Computed values

compound; symmetry; case; theory; remark; result; experimental value
Ti2Ge; P-62m, No. 189; -; the RPA on formation and cohesion (on r²SCAN's orbitals); from hcp Ti; formation energy by the RPA -0.65 eV per atom; -
Ru2Ba5O10; P6_3/mmc, No. 194; -; DFT (r2SCAN); -; volume 16.2 Å³/atom; volume = 16.32 Å³/atom (293 K, diffraction)
Al3CuNi2; P-3m1, No. 164; -; DFT (r2SCAN); -; net magnetic moment 0.00 μB/atom; -
Pt2W3C2; P6_3/mmc, No. 194; rich: C; DFT (r2SCAN); -; "surface energy of the lowest termination of the easiest face at the C-rich limit 1.87 J/m²; work function of the lowest termination of the easiest face at the C-rich limit 4.98 eV"; -
Ba8Pd15B; R3m; -; DFT (r2SCAN); -; formation energy -0.56 eV/atom; -
Se5S; P1; -; r²SCAN+rVV10; -; bulk modulus 15 GPa; -
triberyllium dinitride; P6_3/mmc, No. 194; -; hybrid DFT (HSE06); -; "computed least direct gap 6.19 eV; density 2.72 g/cm³; energy above competing phases 33 meV/atom"; "density = 2.71 g/cm³ (β, hexagonal, theoretical (X-ray) density); Be3N2 (Ia-3): band gap = 3.8 eV (film, ellipsometry)"
CdLuAsSe; P3m1, No. 156; -; DFT (r2SCAN); -; electronic permittivity by r2SCAN 9.23; -
Cd3Bi2OF10; R-3m, No. 166; -; DD-r²SCANH with spin-orbit coupling; -; computed band gap 5.55 eV; -
Cr2KTe4; R-3m, No. 166; -; r²SCAN+rVV10, harmonic; -; "lowest optical phonon at Γ (negative if imaginary) by r2SCAN 27 cm⁻¹; highest phonon at Γ without the LO shift by r2SCAN 225 cm⁻¹; lowest phonon among the waves that double the cell (negative if imaginary) by r2SCAN 13 cm⁻¹; most imaginary phonon (negative, or 0 if there is none) by r2SCAN 0 cm⁻¹; top of the phonon spectrum by r2SCAN 228 cm⁻¹; mean phonon frequency by r2SCAN 129 cm⁻¹"; -
NiTi47Ge48; Pm, No. 6; -; DFT (r2SCAN); -; formation energy -0.60 eV/atom; -
Zr3TaC4; Cmmm; (021) surface, slab: large; RPBE; -; adsorption energy of H by RPBE -0.16 eV; -
InCdAsTe; Pmn2_1, No. 31; -; DFT (r2SCAN); -; net magnetic moment 0.00 μB/atom; -
AuSc15Ge8Se32; C2/m; -; hybrid DFT (HSE06); -; computed band gap 0.65 eV; -
La3InTe5; Cmcm; -; r²SCAN+rVV10; -; "density 5.64 g/cm³; energy above competing phases 140 meV/atom; cohesive energy 4.57 eV/atom"; -
V12Ag11O36; C2, No. 5; -; r²SCAN+U; -; formation energy -1.74 eV/atom; -
ordered Ba0.25Sr0.75TiO3; Im-3m, No. 229; -; hybrid DFT (HSE06); -; computed band gap 3.35 eV; Ba0.25Sr0.75TiO3 (alloy, Pm-3m): band gap = 3.4 eV (film, UV-vis spectrophotometry)
LiLuHf4Zr15O39; P1; (011) surface; DFT (r2SCAN); may be polar; surface energy 1.30 J/m2; -
ordered Cs2Zr0.5Ti0.5As2; I222, No. 23; -; DFT (r2SCAN); -; "shear modulus 6 GPa; Young's modulus 15 GPa"; -
Ga2ZnGe2Te2S; P-3m1, No. 164; -; hybrid DFT (HSE06); -; "computed least direct gap 1.39 eV; computed band gap with spin-orbit coupling 1.25 eV"; -
monazite-type lanthanum orthoarsenate; P2_1/c, No. 14; -; hybrid DFT (HSE06); -; volume 13.9 Å³/atom; -
(210)-oriented FeAs2O4 surface; P4_2/mbc, No. 135; -; r²SCAN+U+rVV10; -; surface energy 0.62 J/m2; -
(105)-oriented Y2BaO2 surface; I4/mmm, No. 139; -; r²SCAN+rVV10; -; work function 2.69 eV; -
(001)-oriented RuBa2N4 surface; Pnma, No. 62; -; r²SCAN+rVV10; -; ionization energy 3.52 eV; -